Computed values

With SCAN, we obtain for LuCo2Ge2 (No. 139) (-1.5% axial strain in the [001] direction) a DOS within ~0.2 eV of EF of 0.482 states/eV per atom.
With r2SCAN+SOC, we obtain for LaZn3Al (No. 107) a formation enthalpy of -0.42 eV per atom.
With r²SCAN, we obtain for Ti4AgAl3 (No. 139) a formation enthalpy of -0.33 eV per atom.
With vdW-DF2, we obtain for W2GeC (No. 194) (lattice parameters set to Nb2GeC values) a theoretical band gap Eg of 0.00 eV.
With SevenNet-0+D3(BJ) (machine-learned potential), we obtain for RbK4AgSb2 (No. 166) an atomic volume of 36.6 Å³/atom.
Calculations on CsPSSe2 (Immm) with r2SCAN+SOC yield an atomic volume of 34.1 Å³/atom.
Calculations on Lu2NbPO8 (No. 111) with GGA-PBEsol yield an effective mass of electrons of 2.20 mₑ.
With QSGW, we obtain for magnesium orthotitanate (Mg2TiO4) (No. 12) a theoretical band gap Eg of 6.10 eV.
With GGA-PBEsol, we obtain for α-WB (I41/amd) a DOS within ~0.2 eV of EF of 0.296 states/eV per atom.
Calculations on CsCl-type CoHf with r²SCAN yield a net magnetization of 0.48 μ_B/atom.
With HSE06, we obtain for BaSr3Mg2Sb2As2 (Cm) an effective mass of electrons of 0.19 mₑ.
Calculations on L21 TaCo2Al with BEEF-vdW yield a lowest q = 0 optical phonon frequency ν_opt (minus sign if imaginary) of 194.7 1/cm.
Calculations on In3N2 (R-3m) with rVV10 yield an elastic stiffness constant C33 of 169.6 GPa, an elastic stiffness constant C44 of 30.50 GPa and an isotropic Poisson ratio (VRH) of 0.286.
Calculations on SrTiN2 (R-3m) with RPA@r2SCAN (remark: doubtful: it includes the strain energy of another functional's geometry) yield a formation enthalpy of -1.20 eV per atom.
With LDA, we obtain for PbCd4Te2Se3 (No. 8) a formation enthalpy of -0.39 eV per atom.
With PET-OMAD-S (machine-learned potential), we obtain for ordered Sn0.6Si0.1Ge0.3 (No. 160) a bulk modulus B of 47 GPa.
Calculations on AgAuI2 (No. 12) with r²SCAN yield a reciprocal of the direction-averaged inverse hole effective mass of 0.664 mₑ.
With DD-r2SCANH+SOC, we obtain for ordered CaAl0.75Ga0.25AsO (No. 1) a theoretical band gap Eg of 3.31 eV.
With PET-OMat-S+D3(BJ) (machine-learned potential), we obtain for Ga2AlAs3 (I-4m2) (at 1.5 GPa) an atomic volume of 22.4 Å³/atom.
Calculations on AgHfZn4 (No. 191) (lattice parameters set to MgHfZn4 values) with r2SCAN+D3(BJ)-ATM yield a DOS within ~0.2 eV of EF of 0.376 states/eV per atom.
With r²SCAN, we obtain for V4AlC2P (P-6m2) a phonon contribution to the basal-plane electrical resistivity at room temperature of 14.44 μΩ·cm, an e-ph resistivity at room temperature (I ∥ c) of 68.06 μΩ·cm, an electron-phonon mass enhancement parameter λ of 0.171 and an electronic mean free path ℓ at room temperature of 10.86 nm.
Calculations on SnB2TiO6 (No. 148) ((11-20) in-plane biaxial strain of -1.6%) with GGA-PBEsol yield a static dielectric constant κ of 81.0.
Calculations on Ga4NSbPAs (No. 82) with PET-OMat-S (machine-learned potential) yield a polycrystalline shear modulus in the Voigt-Reuss-Hill approximation of 48.32 GPa, a Young's modulus (Voigt–Reuss–Hill average) of 119.2 GPa, a maximum phonon frequency at Γ (simulation cell) of 486.3 1/cm, a mixing energy relative to Ga4NP2As and Ga4NSb2As in the I-42m structure of 14.60 meV atom⁻¹, an isotropic Poisson ratio (VRH) of 0.233 and an empirically estimated Vickers hardness of 7.296 GPa.
With r²SCAN, we obtain for ScAl2CNO (R-3m) (+3% uniaxial strain along [11-20], other dimensions held) an average nearest-neighbor distance ⟨dNN⟩ of 1.975 Å, a min. O–1NN distance of 1.860 Å and a longest O–X distance (X = first-shell neighbor) of 1.860 Å.
Calculations on Sr2YAgS4 (P2/m) with optB88-vdW yield a reciprocal of the direction-averaged inverse hole effective mass of 0.590 mₑ.
With r²SCAN, we obtain for NbRh (No. 123) ((100) in-plane biaxial strain of -0.8%) (remark: without LO-TO splitting) a top zone-centre optical mode of 224 1/cm.
With BEEF-vdW, we obtain for Au2HgSiSe4 (No. 121) a maximum phonon frequency at Γ (simulation cell) of 355.1 1/cm.
Calculations on CoZnI3Br (No. 1) with HSE06+D3(BJ) yield a net magnetization of 0.50 μ_B/atom.
With r²SCAN, we obtain for AlB2-type zirconium diboride a cell parameter a of 3.167 Å, a cell parameter along the c axis of 3.553 Å, a crystallographic density Dx of 6.073 g/cm³, an average nearest-neighbor distance ⟨dNN⟩ of 2.069 Å, a min. Zr–1NN distance of 2.549 Å and a longest Zr–X distance (X = first-shell neighbor) of 2.549 Å. Measurements on it find a = 3.169, c = 3.53 Å and a density of 6.1 g/cm³ (pore-free).
Calculations on wurtzite magnesium selenide (No. 186) ((11-20) plane strained biaxially by +1.5%, remaining dimensions unchanged) with M06-2X yield a theoretical band gap Eg of 5.63 eV. In the lab, unstrained MgSe (zinc blende, F-43m) shows a band gap of 4.05 eV (300 K).
With HSE06, we obtain for manganese mononitride (MnN) (No. 139) a net magnetization of 0.00 μ_B/atom.
With HSE06, we obtain for Mn3Co4Ge (No. 139) a net magnetization of 2.21 μ_B/atom.